DFT results

WC gives a freestanding sheet of GaInTe₂ a theoretical direct band gap of 1.479 eV.

r²SCAN+D3(BJ) predicts that InTe (P6₃/mmc) has a theoretical direct band gap of 0.719 eV. Experiment gives InTe (P63/mmc) a band gap of 1.8 eV (film, 2 layers, scanning tunnelling spectroscopy).

PBE gives Cs₂O (R-3m) (+1.5% [1-100] uniaxial strain) a theoretical direct band gap of 0.966 eV. When unstrained Cs2O (R-3m) is measured, the smallest direct gap is 2.2 eV (powder, 4.2 K, optical absorption).

HSEsol gives Ge2Sc2Te5 (P-3m1) (+3% uniaxial strain along [1-100], other dimensions held) a theoretical direct band gap of 1.050 eV.

PBE0@PBE gives HgSbNI₂ (Amm2) a theoretical direct band gap of 3.045 eV.

RPBE+D3 predicts that 2H beta-GaSe has a theoretical direct band gap of 0.796 eV. Experimentally, it has a smallest direct gap of 1.97 eV (powder, diffuse reflectance).

SCAN predicts that RuSe₂ (Pa-3) has a theoretical direct band gap of 0.731 eV.

HSE06@PBE gives NbBiLi₂O₆ (R-3) a theoretical direct band gap of 3.278 eV.

PBE0@PBE gives MoWTe₄ (P-6m2) (uniaxial ε_[1-100] = +1.6%, ε⊥ = 0) a theoretical direct band gap of 1.946 eV.

LDA+U gives Sr3HfTiO7 (I4mm) (-2.4% biaxial strain in the (001) plane) a theoretical direct band gap of 2.414 eV.

PBEsol gives SnGe₂SiO₈ (Cmmm) (-1.5% [100] uniaxial strain) a theoretical direct band gap of 1.854 eV.

GLLB-SC predicts that MgNaBO₃ (C2/c) (+1% [100] uniaxial strain) has a theoretical direct band gap of 7.219 eV.

HSE06@PBE predicts that GaAs (R-3m) has a theoretical direct band gap of 1.154 eV. Measurements on GaAs (F-43m) find a band gap of 1.42 eV (300 K, bulk).

PBE0@PBE gives ilmenite-type MgSnO3 (R-3) a theoretical direct band gap of 5.310 eV.

GW (G0W0 from PBE) gives MoSeTe (P-3m1) a theoretical direct band gap of 1.424 eV.

LDA predicts that GaInScN₃ (Cm) ((100) in-plane biaxial strain of +0.8%) has a theoretical direct band gap of 1.407 eV.